Formula	Space group	Case	observed	Functional	Remark	Result
trigonal SnSi4C5	P3m1, #156	-	-	GFN1-xTB (tight binding)	-	compression modulus 199 GPa
orthorhombic AlW7	Cmmm, #65	-	-	DFT (PBEsol)	-	lowest optical-branch frequency at the BZ center (negative for an imaginary mode) -59.28 cm^-1
Cu2ZnSnSe4	I-42m	-1.2% biaxial strain in the (001) plane	-	DFT (r2SCAN)	-	energy difference ΔE with respect to the unstrained lattice 1.613 meV per atom; mean in-plane stress σ_∥ (positive = tensile) -0.918 GPa
gamma-trigermanium tetranitride	-	-	Ge3N4 (phase not stated): formation enthalpy = -15.1 kcal/mol (298 K)	RPBE	doubtful: it includes the strain energy of another functional's geometry	formation enthalpy 0.23 eV/atom
Y2ScInN4	I4/mmm	+2% biaxial strain in the (110) plane, other dimensions held	-	mBJ	-	calculated lowest direct bandgap 1.026 eV
hexagonal MoAg	P-6m2, #187	-	-	PW91	-	calculated VBM–CBM gap 0.00 eV
tetragonal Sc3InN4	P4/mmm, #123	ε_[100] = +1%, uniaxial	-	DFT (PBEsol)	-	cell parameter along the c axis 9.062 Å; density 5.455 g cm⁻³; average distance from each atom to its closest neighbor 2.224 Å; min. N–1NN distance 2.189 Å; longest N–neighbour distance in the first coordination sphere 2.342 Å; average transverse strain -0.208 %
hexagonal MnTe (manganese monotelluride)	P6_3/mmc, #194	biaxially strained by +1% in the (0001) plane	MnTe (P63/mmc): ordered moment = 4.62 μB (for Mn, at 2 K, by neutron diffraction, on a single crystal)	DFT (PBEsol)	-	average Fermi velocity 3.245 10⁵ m/s; maximum site-projected spin moment 3.609 μ_B; energy difference ΔE with respect to the unstrained lattice 0.565 meV per atom; mean in-plane stress σ_∥ (positive = tensile) 0.691 GPa
trigonal InGaAlN3	P3m1, #156	under 1.5 GPa pressure	-	DFT (PBE)	-	relative volume change -0.928 %
t-hafnium(IV) oxide	-	biaxially strained by -1.2% in the (100) plane	-	GLLB-SC	-	electron band mass 0.95 m_0
tetragonal ScLuAl2O6	I-42m, #121	-	-	SevenNet-l3i5+D3(BJ) (machine-learned potential)	-	V/N 9.6 Å3/atom
cubic Li3Ag	Fm-3m, #225	-	-	DFT (PBEsol)	-	second-order elastic constant C44 21.64 GPa; Poisson's ratio ν_H in the Hill approximation 0.368
monoclinic Ge2ScSbTe5	Cm, #8	-	-	rev-vdW-DF2	-	calculated lowest direct bandgap 0.411 eV
trigonal CrMnPBi	P3m1, #156	-	-	DFT (PBEsol)	-	V/N 16.6 Å3/atom
rhombohedral ZrVN2	R-3m, #166	-	-	WC	-	DOS near E_F (about ±0.2 eV) 0.481 states/eV per atom; average Fermi velocity 4.521 10⁵ m/s
tetragonal ZnSnSe2	P4mm, #99	-	-	rev-vdW-DF2	-	V/N 26.3 Å3/atom
tetragonal MgCu2O4	I4_1/amd, #141	-	-	DFT (PBE)	-	density 4.249 g cm⁻³; average distance from each atom to its closest neighbor 1.869 Å; lattice constant a 5.470 Å; cell parameter along the c axis 11.25 Å; d_min(Cu–any atom) 1.847 Å
monoclinic TiMo2SnS8	C2/m, #12	-	-	DFT (PBEsol)	-	V/N 19.5 Å3/atom
CuMgO2	-	nanosheet, cell parameters taken from SnMgO2	-	DFT (PBE)	-	workfunction 5.59 eV
monoclinic Ag (metallic silver)	C2/m, #12	biaxially strained by +2.4% in the (001) plane	unstrained Ag (Fm-3m): band gap = 0 eV (a metal, no gap)	DFT-LDA	-	calculated VBM–CBM gap 0.00 eV
hexagonal LaIn2Bi2As	P-6m2, #187	under 1 GPa pressure	-	DFT-LDA	-	lattice constant a 4.829 Å; cell parameter along the c axis 10.79 Å; density 6.568 g cm⁻³; average distance from each atom to its closest neighbor 2.776 Å; mean La-site bond distance (CN = 3) 2.788 Å
HfNi2Si2	I4/mmm	+1.2% biaxial strain in the (001) plane	-	DFT (PBE)	-	V/N 13.8 Å3/atom
orthorhombic W2MoSi6	C222, #21	biaxially strained by +0.5% in the (100) plane	-	DFT (PBEsol)	-	longest Mo–neighbour distance in the first coordination sphere 2.685 Å; (100) out-of-plane strain -0.246 %
monoclinic MgZnAl4O8	Cm, #8	biaxially strained by -1.5% in the (001) plane	-	SevenNet-l3i5 (machine-learned potential)	-	V/N 9.9 Å3/atom
TaNbSe8	P422	-	-	DFT (PBE)	-	formation enthalpy -0.52 eV/atom
hexagonal YTe (yttrium monotelluride)	P6_3/mmc, #194	-	-	SCAN	doubtful: it includes the strain energy of another functional's geometry	formation enthalpy -1.48 eV/atom
orthorhombic SnGeN2	Ima2, #46	biaxially strained by -0.5% in the (001) plane	-	PBE+D3	-	calculated VBM–CBM gap 0.78 eV
orthorhombic Ba2ZnBi2	Ibam, #72	biaxially strained by -1.5% in the (010) plane	unstrained Ba2ZnBi2 (Ibam): volume = 36.96 Å³/atom (200 K, diffraction)	MACE-MPA-0 (machine-learned potential)	-	V/N 37.7 Å3/atom
ScAlO3	R3c	+3.6% uniaxial strain along [11-20], other dimensions held	-	DFT (PBE)	-	average distance from each atom to its closest neighbor 1.948 Å; min. Al–1NN distance 1.904 Å; longest Al–neighbour distance in the first coordination sphere 2.049 Å
trigonal Hg2STe	P3m1, #156	-	-	PET-MAD-S 1.6+D3(BJ) (machine-learned potential)	-	compression modulus 47 GPa
Na4Cl3Br	P4/mmm	-	-	DFT (PBEsol)	-	formation enthalpy -1.66 eV/atom
monoclinic CoZn5O6	Cm, #8	-	-	DFT (r2SCAN)	not the ground state	magnetic moment per atom 0.25 μB/atom